DFT results

With PW91, we obtain for BaAl$_{2}$SnO$_{6}$ [P4/mmm] a volume of 11 Å³ per atom.
Calculations on Fe$_{5}$Co$_{2}$Pt$_{2}$Pd [P4/mmm] with r2SCAN meta-GGA yield a magnetic moment of 2.0 μB per atom.
With WC, we obtain for Ta$_{5}$MoN$_{6}$ [P$\bar{6}$m2] a density of states within about 0.4 eV of the Fermi level of 0.178 states/eV per atom.
Calculations on GdRu$_{2}$ [Fd$\bar{3}$m] (biaxially strained by +1.2% in the (001) plane) with PET-OMat-S (machine-learned potential) yield an energy relative to the unstrained cell of 0.371 meV/atom and a mean in-plane stress, positive in tension of 0.461 GPa.
Calculations on Ag$_{6}$ZnSn [Pmm2] with AM05 (remark: doubtful: it includes the strain energy of another functional's geometry) yield a formation energy of 0.0 eV per atom.
With GGA-PBEsol, we obtain for ZnO [F$\bar{4}$3m] a volume of 12 Å³ per atom. Measurements on ZnO (P63mc) find a volume of 11.80 Å³/atom (diffraction).
Calculations on Hf$_{2}$N [P4$_{2}$/mnm] with SevenNet-l3i5 (machine-learned potential) (remark: without LO-TO splitting) yield a highest zone-center phonon of 463 cm⁻¹.
Calculations on Cd4S3Se [Amm2] (+3% uniaxial strain along [010]) with HSE06 hybrid DFT yield a calculated band gap of 1.7 eV.